First-principles data

When Ba4Cl2Ge3S9 (P6_3) is calculated with rev-vdW-DF2, the calculated least direct gap is 2.43 eV. In the lab, Ba4Cl2Ge3S9 (P63) shows a band gap of 2.91 eV (hexagonal).
When AuLaSb2 (P4/nmm) is calculated with r2SCAN, the volume is 26.5 Å³/atom. In experiments on it, the volume is 25.66 Å³/atom (diffraction).